First-principles data

ScNbSi₂ (scandium niobium silicide) (#31), +2.4% (010) biaxial strain, out-of-plane dimension fixed / GGA-PBEsol (remark: without LO-TO splitting) / highest-frequency Γ mode without LO–TO splitting 394 cm-1
ordered InP₀.₅As₀.₅ (#115) / GGA-PBEsol (remark: without LO-TO splitting) / highest-frequency Γ mode without LO–TO splitting 295 cm-1
NiCl2, sheet / GGA-PBEsol (remark: without LO-TO splitting) / highest-frequency Γ mode without LO–TO splitting 268 cm-1
Be₃ZnO₃Se (#6) / AM05 (remark: doubtful; without LO-TO splitting) / highest-frequency Γ mode without LO–TO splitting 842 cm-1
ZrCo3B2 (P6/mmm), +1% uniaxial strain along [11-20] / PET-OMAD-S (machine-learned potential) (remark: without LO-TO splitting) / highest-frequency Γ mode without LO–TO splitting 656 cm-1
Ag₂S (silver sulfide) (#63) / RPBE (remark: without LO-TO splitting) / highest-frequency Γ mode without LO–TO splitting 282 cm-1
ordered In₄Ge₀.₅Si₀.₅O₈ (#2) / MACE-MPA-0+D3(BJ) (machine-learned potential) (remark: without LO-TO splitting) / highest-frequency Γ mode without LO–TO splitting 752 cm-1
Al2Ru (Fm-3m), on the lattice of Al2Cu / BLYP (remark: without LO-TO splitting) / highest-frequency Γ mode without LO–TO splitting 313 cm-1
W3Ag (P2/m) / PET-OMAD-S (machine-learned potential) (remark: without LO-TO splitting) / highest-frequency Γ mode without LO–TO splitting 219 cm-1
wurtzite GaP (#186), +4.5% (11-20) biaxial strain, out-of-plane dimension fixed / PET-MAD-S 1.6 (machine-learned potential) (remark: without LO-TO splitting) / highest-frequency Γ mode without LO–TO splitting 329 cm-1 [experiment: unstrained GaP (F-43m): highest zone-centre phonon 366 cm⁻¹ (300 K, infrared reflectivity)]
willemite-II Si3N4 (I-43d), +2% uniaxial strain along [111], other dimensions held / PET-OMAD-S (machine-learned potential) (remark: without LO-TO splitting) / highest-frequency Γ mode without LO–TO splitting 893 cm-1 [experiment: unstrained Si3N4 (P63/m): highest zone-centre phonon 1047 cm⁻¹ (Raman)]
Li₂CdSiSe₄ (#82) / PBE+D4 (remark: without LO-TO splitting) / highest-frequency Γ mode without LO–TO splitting 408 cm-1
Al₂NP (#156) / GGA-PBEsol (remark: without LO-TO splitting) / highest-frequency Γ mode without LO–TO splitting 645 cm-1
In₃P₂As (#9) / GFN1-xTB (tight binding) (remark: without LO-TO splitting) / highest-frequency Γ mode without LO–TO splitting 342 cm-1
ordered AgCl₀.₅Br₀.₅ (#156) / SevenNet-l3i5 (machine-learned potential) (remark: without LO-TO splitting) / highest-frequency Γ mode without LO–TO splitting 166 cm-1
L10 FePd (#123), at 5 gigapascals / MEAM (force field) (remark: without LO-TO splitting) / highest-frequency Γ mode without LO–TO splitting 179 cm-1